DFT results

Within r²SCAN+SOC, trigonal CN3Ti4 in P-3m1, No. 164 is found to have a density of states within about 0.2 eV of the Fermi level of 0.330 states/eV per atom.

Within r2SCAN, orthorhombic AlMo3Nb2 in Cmmm, No. 65 is found to have a volume of 16.2 Å³/atom.

As measured, GaN (wurtzite, P63mc) has a band gap of 3.4 eV (optical). Within HSE06, rhombohedral GaN (gallium mononitride) in R3m, No. 160 is found to have a theoretical smallest direct gap of 3.081 eV.

Within r2SCAN, monoclinic KNaO6Zr2 in Cm, No. 8 is found to have a volume of 14.1 Å³/atom.

Within vdW-DF3-opt1, Ga2CO in I-42d (on the lattice of Al2CO) is found to have a theoretical smallest direct gap of 2.039 eV.

Within r²SCAN+D3(BJ), rhombohedral ClFILa in R3m, No. 160 (+0.75% (0001) biaxial strain) (remark: without LO-TO splitting) is found to have a highest zone-center phonon of 292 cm-1.

Within rVV10, rhombohedral TaSe2 (tantalum(IV) selenide) in R-3m, No. 166 (under +2.25% shear between [1-100] and [11-20]) is found to have a density of states within about 0.2 eV of the Fermi level of 0.584 states/eV per atom, a mean Fermi velocity of 4.660 10⁵ m/s, an energy relative to the unstrained cell of 1.805 meV/atom and a shear stress of 1.079 GPa.

Within HSE06, monoclinic AsBa2Cl2SbSr2 in P2/m, No. 10 (remark: without LO-TO splitting) is found to have a highest zone-center phonon of 152 cm-1.